Computed values

the Ge<sub>5</sub>Si(001) surface [C2/m, monoclinic] (10.2 Å film, hydrogen-capped) was studied in HSEsol, where its calculated smallest direct gap equals 2.090 eV. Within PET-OMAD-S (machine-learned potential), LaRhBN [P4/nmm, tetragonal] is found to have a formation energy of -1.1 eV per atom. Cu-site Re (Re<sub>Cu</sub>) in L12 PtCu<sub>3</sub> (1 in 24) was studied in HISS, where its density of states within about 0.4 eV of the Fermi level equals 0.210 states/eV per atom. Within LDA, the (11-20) surface of Hf4InC2As [P-6m2] (5.0 Å film) (remark: doubtful: it includes the strain energy of another functional's geometry) is found to have a surface energy of 2.5 J/m². Within HSE06, Ti3Co2Si3 [Cmcm] is found to have a volume of 13 Å³ per atom. the Ni<sub>2</sub>CuAl(100) surface [I4/mmm, tetragonal] (5.6 Å film) was studied in r²SCAN, where its work function equals 4.7 eV. Within r²SCAN, Sc-site Hf (Hf<sub>Sc</sub>) in orthorhombic lanthanum scandate (1 in 8) is found to have a calculated widest gap near the Fermi level of 4.504 eV and a calculated gap between filled and empty levels of 0.000 eV. Measurements on undoped LaScO3 (Pnma) find a band gap of 6.0 eV (onset of optical conductivity). Within AM05, a neutral Ga monovacancy (V<sub>Ga</sub>) (site 3 of 4) in Ga<sub>4</sub>Al<sub>2</sub>N<sub>5</sub>P [Cm, monoclinic] (36-atom cell) (remark: doubtful) is found to have a net spin moment of the cell of 1.018 μB. Within r²SCAN, Si-site Sb (Sb<sub>Si</sub>) (site 3 of 3) in ordered Ge<sub>1.5</sub>Si<sub>1.5</sub>C<sub>2</sub> [C2, monoclinic] (1 in 15) is found to have a density of states within about 0.4 eV of the Fermi level of 0.106 states/eV per atom. Within HSE06, the (110) surface of Ag3CuAl3 [I4mm] (6.3 Å film) is found to have a calculated band gap of 0.0 eV. SrCuAs [P4/nmm, tetragonal] was studied in HSE06, where its calculated band gap equals 0.2 eV. Within PET-OMat-S (machine-learned potential), a neutral Ni monovacancy (V<sub>Ni</sub>) in MgYNiCu [F-43m, cubic] (32-atom cell, from the pure elements) is found to have a formation energy of 0.5 eV. A neutral As monovacancy (V<sub>As</sub>) in La<sub>6</sub>Sb<sub>3</sub>As<sub>2</sub>Te [C2/m, monoclinic] (36-atom cell) was studied in r2SCAN+SOC, where its density of states within about 0.4 eV of the Fermi level equals 0.370 states/eV per atom. Sc<sub>2</sub>HfPd<sub>3</sub>Ge<sub>3</sub> [Amm2, orthorhombic] was studied in PET-OMat-S (machine-learned potential), where its shear modulus (Hill average) equals 52.13 GPa, its Young's modulus (Hill average) equals 137.5 GPa, its Poisson's ratio (Hill average) equals 0.319, its longitudinal speed of sound in a polycrystal equals 4.781 km/s, its transverse speed of sound in a polycrystal equals 2.467 km/s and its elastic Debye temperature equals 317.6 K. Within r2SCAN+rVV10+SOC, the (100) surface of IrBiS [Pca21] (6.1 Å film) is found to have an ionization energy of 4.6 eV. Within r2SCAN+rVV10, a neutral Mg monovacancy (V<sub>Mg</sub>) in MgMnPd<sub>6</sub> [I4mm, tetragonal] (32-atom cell) is found to have a density of states within about 0.4 eV of the Fermi level of 0.771 states/eV per atom, a spin polarisation near the Fermi level of -11.15 % and a largest spin moment on one atom of 4.304 μB. Within PBEsol, the Zr<sub>5</sub>Mo(110) surface [P4/mmm, tetragonal] (9.3 Å film) is found to have a surface energy of 1.7 J/m². A sheet of 3R-Lu<sub>2</sub>CCl<sub>2</sub> (1 layer) was studied in PBEsol+D3(BJ), where its ionization energy equals 5.7 eV. A neutral S monovacancy (V<sub>S</sub>) (site 3 of 3) in a sheet of ordered W<sub>0.5</sub>Mo<sub>0.5</sub>S<sub>1.5</sub>Se<sub>0.5</sub> (36-atom cell) was studied in HSE12, where its calculated widest gap near the Fermi level equals 1.931 eV and its calculated gap between filled and empty levels equals 1.931 eV. Ti<sub>6</sub>ZnTe<sub>2</sub> [P-62m, hexagonal] was studied in r²SCAN, where its density of states within about 0.2 eV of the Fermi level equals 0.677 states/eV per atom. the Fe<sub>3</sub>Ni<sub>8</sub>(001) surface [C2/m, monoclinic] (8.6 Å film) was studied in HSE12s (remark: doubtful: it includes the strain energy of another functional's geometry), where its surface energy equals 1.4 J/m². Within rVV10, a neutral S vacancy (site 1 of 8) in TiSn3S8 [P3m1] (48-atom cell) (remark: doubtful: the moment doesn't fit the electron count, so bands are partly filled on this k-mesh) is found to have a net spin moment of the cell of 1.778 μB and a largest spin moment on one atom of 0.467 μB. Within BLYP, ZrNiCuAl [F-43m, cubic] is found to have a density of states within about 0.4 eV of the Fermi level of 0.475 states/eV per atom. Ga substituting for Mg (site 2 of 2) in Mg2ZnWO6 [R3] (1 in 8) was studied in r²SCAN, where its net spin moment of the cell equals 1 μB and its largest spin moment on one atom equals 0.163 μB.